According to r²SCAN, tetragonal Ta2W intermetallic in I4/mmm has a crystal density of 17.53 g/cm^3, an energy above the convex hull of competing phases of -1 meV per atom, a cohesion energy of 8.04 eV atom⁻¹ and a D(EF) of 0.89 per eV per atom.
At the HSE level, monoclinic TiKPSe5 in C2/m shows a calculated minimum direct band gap of 1.76 eV.
Experimentally, K5ThF9 (Cmc21) has a volume of 18.11 Å³/atom (diffraction). According to r2SCAN+rVV10, orthorhombic potassium thorium fluoride K5ThF9 in Cmc2_1 has a V/N of 17.1 Å^3/atom.
Measurements on ZrW2O8 (P213) find a band gap of 4.0 eV (powder). At the HSE level, monoclinic ZrW2O8 (zirconium tungstate) in C2/c shows a calculated E_gap of 5.02 eV.
According to r2SCAN+rVV10, triclinic In3AsSe6(001) in P-1 has a valence band maximum below the vacuum level of 5.82 eV.
According to LDA, monoclinic Ca3NiSn3 intermetallic in C2/m has a modulus of rigidity of 31 GPa and an E-modulus of 78 GPa.
According to r2SCAN+rVV10, orthorhombic mercury beryllium telluride Hg2BeTe3 in Cmc2_1 has a bulk modulus of 48 GPa.
At the r²SCAN level, pyrochlore Mn2Tl2O7 shows a formation energy per atom of -1.48 eV atom⁻¹.
At the r²SCAN level, melilite-type Be2LiNa2F7(111) shows a specific surface energy of 0.48 J/m^2.
At the r2SCANh level, Ba2Ta2O7 in Cmcm shows a calculated minimum direct band gap of 4.30 eV, a calculated energy gap including spin-orbit interaction of 4.23 eV, a crystal density of 7.68 g/cm^3 and an energy above the convex hull of competing phases of 14 meV per atom.
At the GGA-PBEsol level, orthorhombic Ba3Pd2Au3 intermetallic in Cmcm (wavelength: 633, thickness: 10) shows a b* (yellowness/blueness) of 1, a C*ab of 2, a solar absorptance of a flat surface of 52 %, a luminous transmittance in daylight (10 nm film) of 38 %, a hyperbolic bandwidth of 0.00 eV and a polarised reflectance contrast ΔR at 633 nm of 5 points.
According to r²SCAN, tetragonal lithium silver oxide LiAgO(110) in I4/mmm has a specific surface energy of 0.44 J/m^2.
According to r2SCAN+rVV10, SmSnBi in Cmcm has a crystal density of 9.24 g/cm^3, an energy above the convex hull of competing phases of 18 meV per atom and a D(EF) of 0.33 per eV per atom.
According to r²SCAN, delafossite CuGaO2 in R-3m has a largest principal value of the r2SCAN BTE lattice thermal conductivity tensor at 300 K of 42.21 W/m-K.
According to r2SCAN+rVV10, tetragonal cadmium beryllium sulfide CdBeS2 in I-42d has a formation energy per atom of -0.98 eV atom⁻¹.
According to linear response in r2SCAN, rhombohedral Y8P3S4 in R-3m (spin-orbit: if heavy) has an electron-phonon coupling constant of 0.25.